1T-platinum disulfide | HSE06 | computed lowest direct bandgap 1.62 eV | computed energy gap including spin-orbit interaction 1.30 eV | computed SOC-corrected minimum direct gap 1.69 eV; vs measured: band gap = 0.7 eV (powder, quoted from Hulliger)